Calculated properties

At the rev-vdW-DF2 level, Ta3Mo2WB6 in C2 (remark: doubtful: it includes the strain energy of another functional's geometry) shows an energy of mixing from TaMoB2 and TaWB2 in the Amm2 structure of -1.377 meV/atom.
According to DFT (r2SCAN), CuORb in I4/mmm has a volume of 22 Å³ per atom. In experiments on it, the volume is 22.04 Å³/atom (diffraction).
According to PET-OMat-S (machine-learned potential), ordered Cd₀.₂₅Mg₀.₇₅O in P4̄m2 has a bulk modulus of 108 GPa.
According to vdW-DF3-opt2, BeZn4SeTe4 in Imm2 has an electron effective mass of 0.11 electron masses.
At the DFT (r2SCAN) level, CuHfSc in P4/nmm shows a phonon-limited resistivity at 300 K of 63 μΩ cm.
At the Stillinger-Weber (force field) level, Cd₃Hg₃Se₅Te in P3m1 shows a bulk modulus of 50 GPa.
According to r2SCAN+D3(BJ), AgNCO in P21/m has a lattice constant a of 3.280 Å, a lattice constant b of 6.143 Å, a lattice constant c of 5.595 Å, a density of 4.420 g/cm³, a mean distance to the nearest neighbour of 1.425 Å and a β of the conventional cell of 92.61 °. Experiment gives it a = 5.474, b = 6.378, c = 3.417 Å (neutron powder diffraction, on the paper's own axes) and a density of 4 g/cm³ (293 K).
According to DFT-PBEsol, MgHgTe2 in P-4m2 (+1% biaxial strain in the (001) plane) has an energy relative to the unstrained cell of 0.769 meV/atom and a mean in-plane stress, positive in tension of 0.361 GPa.
According to hybrid DFT (HSE06), CoPdP in P4/nmm has a calculated band gap of 0.0 eV.
According to DFT (r2SCAN), B₅N₃P₂ in Cm has a lattice constant a of 22.35 Å, a lattice constant b of 2.728 Å, a lattice constant c of 3.292 Å, a density of 2.623 g/cm³, a mean distance to the nearest neighbour of 1.559 Å and a β of the conventional cell of 94.54 °.
According to hybrid DFT (HSE06), AlS₄W in C2/m (remark: without LO-TO splitting) has a highest zone-center phonon of 478 cm⁻¹.
At the DFT (r2SCAN) level, ordered AgBSe₀.₅Te₁.₅ in C2 (-1.5% equibiaxial strain in (001)) shows an energy relative to the unstrained cell of 2.945 meV/atom and a mean in-plane stress, positive in tension of -1.419 GPa.
At the r2SCAN+SOC level, CGaTa₂ MAX phase in P6₃/mmc (-1.2% [11̄00] uniaxial strain) shows a density of states within about 0.2 eV of the Fermi level of 0.376 states/eV per atom, an energy relative to the unstrained cell of 1.616 meV/atom and a uniaxial stress, positive in tension of -3.151 GPa.
At the DFT (r2SCAN) level, ordered Mg₀.₅Zn₀.₅S in P3m1 (+1% [11̄00] uniaxial strain) shows a lattice constant a of 3.936 Å, a lattice constant c of 6.369 Å, a density of 3.011 g/cm³, a mean distance to the nearest neighbour of 2.366 Å, a shortest distance from S to its first shell of neighbours of 2.337 Å and a longest distance from S to its first shell of neighbours of 2.462 Å.
At the MS2 level, Al₂BiSbTe₄ in P2/m shows a density of states within about 0.2 eV of the Fermi level of 0.467 states/eV per atom.
According to MS-PBEl, BaCu₂InS₄ in I4̄2m has a calculated band gap of 0.0 eV.